DFT results

Sn₃Si₅ [I4̄2m, no. 121] / GGA-PBEsol / cell volume per atom: 25.0 Å3/atom
germanium carbide [R3̄m, no. 166], biaxially strained by -0.5% in the (0001) plane / SCAN+rVV10 / cell volume per atom: 12.1 Å3/atom
Mg₆HfO₈ [Fm3̄m, no. 225] / r²SCAN / cell volume per atom: 10.5 Å3/atom
Hf₂Zr₂CN₃ [P3m1, no. 156] / SG4 / cell volume per atom: 11.8 Å3/atom
Mg₅Zn [R32, no. 155] / GGA-PBEsol / cell volume per atom: 20.7 Å3/atom
K2CdThTe3S [Pm] / r²SCAN / cell volume per atom: 36.2 Å3/atom
ε1-copper germanide, biaxially strained by +0.75% in the (001) plane / HSE / cell volume per atom: 12.8 Å3/atom
NiAu₃ [C2/m, no. 12] / PET-OMat-S (machine-learned potential) / cell volume per atom: 16.3 Å3/atom
Be₂CuAlTe₄ [I4̄2m, no. 121] / GGA-PBEsol / cell volume per atom: 24.5 Å3/atom
Mg₂CdO₃ [Pmmm, no. 47] / GGA-PBEsol / cell volume per atom: 10.8 Å3/atom
RuPd₅ [P6̄2m, no. 189], under uniaxial strain of +1.5% in the [112̄0] direction / r²SCAN / cell volume per atom: 14.7 Å3/atom
WV₂C₂ [R3̄m, no. 166] / optB86b-vdW / cell volume per atom: 10.7 Å3/atom
high-pressure delta-vanadium pentoxide / r²SCAN / cell volume per atom: 10.2 Å3/atom; vs measured: V2O5 (Pmmn): volume = 12.65 Å³/atom (diffraction)
K2AuBr2Cl2 [Cmmm] / vdW-DF3-opt1 / cell volume per atom: 29.6 Å3/atom
TiW₂ [Fd3̄m, no. 227] / TPSS / cell volume per atom: 17.2 Å3/atom
NaHf₂N₃ [P3̄m1, no. 164] / MACE-MPA-0 (machine-learned potential) / cell volume per atom: 12.7 Å3/atom
1T-niobium diselenide [P3̄m1, no. 164], under uniaxial strain of -0.75% in the [11̄00] direction / r2SCAN+D3(BJ) / cell volume per atom: 21.7 Å3/atom; vs measured: unstrained NbSe2 (P-6m2): volume = 21.56 Å³/atom (diffraction)
silver(II) sulfate [P1̄, no. 2] / WC / cell volume per atom: 13.5 Å3/atom
Os3As2 [P-3m1] / HISS / cell volume per atom: 15.1 Å3/atom
BaSrLa₄Cd₂O₁₀ [I422, no. 97] / r²SCAN / cell volume per atom: 16.2 Å3/atom
KLi₂Bi [Pmmn, no. 59] / HSE / cell volume per atom: 29.1 Å3/atom
W₂GaC [P6₃/mmc, no. 194], under an applied pressure of 3 GPa / MS-PBEl / cell volume per atom: 13.0 Å3/atom
Hf₃TiC₂Ge₂ [P3m1, no. 156] / vdW-DF2 / cell volume per atom: 16.4 Å3/atom
GaAl₃SbAs₃ [P3m1, no. 156] / GGA-PBEsol / cell volume per atom: 24.3 Å3/atom